ordered Cd0.75Hg0.25Se0.25Te0.75 [R3m, no. 160] by HISS -> elastic tensor component C13 30.07 GPa, elastic tensor component C33 76.50 GPa, elastic tensor component C44 14.29 GPa, isotropic Poisson ratio (VRH) 0.338, aggregate compressional wave velocity V_P 3.294 km s⁻¹, transverse elastic wave velocity in the polycrystal 1.630 km s⁻¹
InMg5 [P4/mmm, no. 123] by PET-OMAD-S (machine-learned potential) -> atomic volume 22.5 Å³ per atom
ordered Mg0.25Cd0.25Zn0.5Te0.25Se0.75 [Cm, no. 8] by DFT-PBEsol -> atomic volume 26.1 Å³ per atom
ordered Ca2Sb0.5As0.5 [P4/mmm, no. 123] by OFR2 -> density of states within about 0.2 eV of the Fermi energy 0.452 states/eV per atom
SrCuGe [P63/mmc, no. 194], under biaxial strain of -0.8% in the (11-20) plane by DFT-HSE06 -> lowest zone-centre optic mode frequency (negative when imaginary) 68.46 cm-1
ordered Ag2TiSe0.5S0.5Te2 [Cm, no. 8] by r2SCAN+SOC -> theoretical band gap E_g 0.25 eV
Al2SSe2 [C2/m, no. 12] by HSE06+BSE -> lowest direct exciton binding energy 0.319 eV
WNi [Pmma, no. 51] by DFT-PBEsol -> heat of formation 0.01 eV atom⁻¹
Sr2Pb [Fm-3m, no. 225] by DD-RSH-CAM -> theoretical band gap E_g 0.77 eV
ordered Mg0.875Hg0.125O [Pmmm, no. 47] by revTPSS (remark: doubtful) -> harmonic average of the effective mass of holes over crystal directions 0.896 mₑ
ordered Rb0.5Na0.5ZnAs [P-3m1, no. 164] by DFT-HSE06 -> heat of formation -0.52 eV atom⁻¹
BaSrN2Cl [P-1, no. 2] by PET-OMAD-S (machine-learned potential) -> bulk modulus K 42 GPa
ilmenite-type LiNbO3 [R-3, no. 148], under biaxial strain of +1% in the (0001) plane by HSE06+BSE -> lowest direct exciton binding energy 1.010 eV, photon energy of the first optically allowed exciton resonance 4.479 eV, refractive index n at 589 nm with electron-hole interaction 2.217 [lab value: unstrained LiNbO3 (R3c): refractive index 2.27 (at 700 nm)]
MnPd2In [Fm-3m, no. 225] by PET-OMat-S (machine-learned potential) (remark: without LO-TO splitting) -> highest-frequency Γ mode without LO–TO splitting 173 cm-1
Ba2NiZnAs2 [P-6m2, no. 187] by DFT-PBEsol -> atomic volume 24.5 Å³ per atom
YLuTa2O8 [C2] by DFT-HSE06 -> theoretical band gap E_g 5.74 eV
PbS [P21/m, no. 11], at p = 6 GPa by optB86b-vdW -> theoretical band gap E_g 0.00 eV [lab value: PbS (Fm-3m) at ambient pressure: band gap 0.41 eV (bulk)]
Cs2ScBiTe4 [P2/m, no. 10] by AM05 -> atomic volume 37.8 Å³ per atom
TaNi2 [Immm, no. 71] by DFT-r2SCAN -> density of states within about 0.2 eV of the Fermi energy 0.397 states/eV per atom, average band velocity magnitude at E_F 4.471 10⁵ m/s, polycrystalline shear modulus in the Voigt-Reuss-Hill approximation 85.98 GPa, E_VRH 229.6 GPa, isotropic Poisson ratio (VRH) 0.335, aggregate compressional wave velocity V_P 5.212 km s⁻¹
CaGeO3 [R-3, no. 148] by MACE-MPA-0+D3(BJ) (machine-learned potential) -> atomic volume 11.8 Å³ per atom [lab value: CaGeO3 (Pnma): volume 10.32 Å³/atom (diffraction)]
In5Al2As5Bi2 [R3m, no. 160] by PET-MAD-S 1.6 (machine-learned potential) -> polycrystalline shear modulus in the Voigt-Reuss-Hill approximation 23.97 GPa, E_VRH 62.27 GPa, elastic tensor component C11 86.61 GPa, elastic tensor component C12 35.51 GPa, elastic tensor component C13 30.46 GPa, elastic tensor component C33 98.75 GPa
Zr3TaC2N2 [R-3m] by PET-OMat-S (machine-learned potential) -> atomic volume 12.1 Å³ per atom
Pd2AgZn [Fm-3m, no. 225], at p = 12 GPa by DFT-HSE06 -> lowest zone-centre optic mode frequency (negative when imaginary) 168.0 cm-1
ordered Si1.75Ge1.25P4 [P1, no. 1] by r2SCAN+D3(BJ)-ATM (remark: doubtful: it includes the strain energy of another functional's geometry) -> heat of formation 0.04 eV atom⁻¹